{"formula": "Ca2O4Sn", "sg": "No. 55", "xc": "DFT-HSE06", "theoretical band gap E_g [eV]": 4.55, "measured": "band gap 5.05 eV"}
{"formula": "BaKO6PrW", "sg": "No. 216", "xc": "DFT-HSE06", "remark": "4f levels left out", "theoretical band gap E_g [eV]": 3.87}
{"formula": "ordered LiTa0.5Nb0.5O3", "sg": "No. 146", "xc": "an optimally tuned hybrid with spin-orbit coupling", "theoretical band gap E_g [eV]": 5.60}
{"formula": "PrCuS2", "sg": "P21/c", "xc": "DFT-HSE06", "remark": "4f levels left out", "theoretical band gap E_g [eV]": 2.04}
{"formula": "GeO4Ti", "sg": "No. 113", "xc": "DFT-HSE06", "theoretical band gap E_g [eV]": 3.27}
{"formula": "LiO3RbZn2", "sg": "No. 136", "xc": "r²SCAN+rVV10", "theoretical band gap E_g [eV]": 2.53}
{"formula": "GeK2MgTe4", "sg": "No. 121", "xc": "DFT-HSE06", "theoretical band gap E_g [eV]": 1.21}
{"formula": "Cs2Mg3P4Sn", "sg": "No. 164", "xc": "DFT-HSE06", "theoretical band gap E_g [eV]": 1.32}
{"formula": "Bi3InS6", "sg": "No. 11", "xc": "DFT-HSE06", "theoretical band gap E_g [eV]": 1.74}
{"formula": "Ga2Mg2S4Se", "sg": "No. 156", "xc": "DFT-HSE06", "theoretical band gap E_g [eV]": 2.29}
{"formula": "Nd4N2S3", "sg": "C2/m", "xc": "DFT-HSE06", "remark": "4f levels left out", "theoretical band gap E_g [eV]": 2.07}
{"formula": "2H-LiNbS2", "sg": "No. 194", "xc": "r²SCANh", "theoretical band gap E_g [eV]": 1.23}
{"formula": "ordered Mg0.125Zn0.875O", "sg": "No. 8", "xc": "HSEsol", "theoretical band gap E_g [eV]": 2.77}
{"formula": "NbSeOF7", "sg": "Pnma", "xc": "DFT-HSE06", "theoretical band gap E_g [eV]": 6.36}
{"formula": "AgBiPtS2", "sg": "No. 36", "xc": "DFT-HSE06", "theoretical band gap E_g [eV]": 0.21}
{"formula": "alpha-AgMgSb", "xc": "DFT-HSE06", "theoretical band gap E_g [eV]": 0.32, "measured": "band gap 0.16 eV (estimate from experiment)"}
{"formula": "Na2ReO3", "sg": "P63/mcm", "xc": "DFT-HSE06", "theoretical band gap E_g [eV]": 2.89}
{"formula": "Ba5Mo4O18Pb", "sg": "No. 5", "xc": "DFT-HSE06", "theoretical band gap E_g [eV]": 4.17}
{"formula": "As3Sc7", "sg": "No. 140", "xc": "DFT-r2SCAN", "theoretical band gap E_g [eV]": 0.00}
{"formula": "Pb24NiSn7Te32", "sg": "R3m", "xc": "r²SCAN+rVV10", "theoretical band gap E_g [eV]": 0.13}
{"formula": "O12ReTm6", "sg": "No. 148", "xc": "DFT-HSE06", "remark": "4f levels left out", "theoretical band gap E_g [eV]": 1.63}
{"formula": "AlSe3Y", "sg": "No. 14", "xc": "DFT-HSE06", "theoretical band gap E_g [eV]": 2.70}
{"formula": "Cd4SiSe6", "sg": "Cc", "xc": "DD-r²SCANH with spin-orbit coupling", "theoretical band gap E_g [eV]": 2.12, "measured": "band gap 1.74 eV (single crystal, direct, photocurrent quantum yield spectra)"}
{"formula": "Na3O3SV", "sg": "No. 161", "xc": "DFT-HSE06", "theoretical band gap E_g [eV]": 4.37}
{"formula": "scheelite-type CaF4Zn", "xc": "DFT-HSE06", "theoretical band gap E_g [eV]": 7.76}
{"formula": "NiO8Te3Zn", "sg": "No. 5", "xc": "DFT-HSE06", "theoretical band gap E_g [eV]": 4.58}
{"formula": "stannite Ag2SnTe4Zn", "xc": "DFT-HSE06", "theoretical band gap E_g [eV]": 0.41}
{"formula": "HfNi4Pd", "sg": "No. 216", "xc": "DFT-r2SCAN", "theoretical band gap E_g [eV]": 0.00}
{"formula": "AuK2P", "sg": "No. 63", "xc": "DFT-r2SCAN", "theoretical band gap E_g [eV]": 1.14}
{"formula": "CaGe2O7Zr", "sg": "No. 5", "xc": "DFT-HSE06", "theoretical band gap E_g [eV]": 6.05}
{"formula": "Zn5TeSe4", "sg": "R3m", "xc": "G0W0 with spin-orbit coupling", "theoretical band gap E_g [eV]": 1.47}
{"formula": "InO3Rh", "sg": "No. 62", "xc": "DFT-HSE06", "theoretical band gap E_g [eV]": 2.19}